| Crystal | Space group | System | Functional | Result | lab value |
|---|---|---|---|---|---|
| zinc-blende InSb | F-43m, cubic | - | SevenNet-l3i5 (machine-learned potential) | theoretical Vickers hardness (Hv, empirical model) 1.798 GPa; polycrystalline longitudinal elastic wave velocity vl 3.162 km s⁻¹; transverse acoustic velocity vT in polycrystalline form 1.491 km s⁻¹; elastic Debye temperature θD 150.3 K | microindentation hardness 220 kgf/mm², longitudinal speed of sound 3.4 km/s, transverse speed of sound 1.91 km/s (293 K), Debye temperature 200 K (calorimetric, limit at 0 K) |
| tetragonal CoF₃K | P4/mmm, tetragonal | uniaxial [100] strain of -3% | DFT (PBEsol) | atomic volume 12.9 Å^3/atom | unstrained CoF3K (Pm-3m): volume 13.49 Å³/atom (diffraction) |
| monoclinic CuLaSTe | P2₁/c, monoclinic | (010) biaxial strain, ε = -1.5% | HSEsol | calculated E_gap 0.99 eV | - |
| orthorhombic NNaO₂ | Imm2, orthorhombic | - | DFT-LDA | lowest optical phonon frequency at Γ (imaginary shown as negative) 150.8 cm⁻¹ | - |
| monoclinic B₃Fe₄ | C2/c, monoclinic | - | DFT (PBEsol) | magnetic moment 0.88 μ_B/atom | - |
| orthorhombic C₃GePb₄ | Amm2, orthorhombic | - | PBE+D3(BJ) | formation energy 1.30 eV/atom | - |
| tetragonal GeIr₂PdSi₂ | P4mm, tetragonal | P = 4 GPa | MACE-MPA-0 (machine-learned potential) | atomic volume 14.2 Å^3/atom | - |
| SnGeGaSb3Te8 | Pm | - | r2SCAN meta-GGA | ρ 6.278 g/cc; average distance from each atom to its closest neighbor 2.902 angstrom; lattice parameter along the a axis 7.248 angstrom; unit-cell parameter b 4.189 angstrom; cell parameter along the c axis 14.55 angstrom; conventional-cell β 99.56 ° | - |
| tetragonal NiSi₂Ti | P4/mmm, tetragonal | (001) biaxial strain, ε = -2% | LDA (VWN) | DOS near EF (about ±0.2 eV) 0.498 states/eV per atom; mean Fermi speed 4.152 10⁵ m/s | - |
| orthorhombic AlW₇ | Cmmm, orthorhombic | - | MACE-MPA-0 (machine-learned potential) | lowest optical phonon frequency at Γ (imaginary shown as negative) 38.19 cm⁻¹ | - |
| rhombohedral GaInSeTe | R3m, rhombohedral | - | rev-vdW-DF2 | formation energy -0.40 eV/atom | - |
| tetragonal AsLi₂O₆Ta | P4/m, tetragonal | - | BLYP+U | atomic volume 10.8 Å^3/atom | - |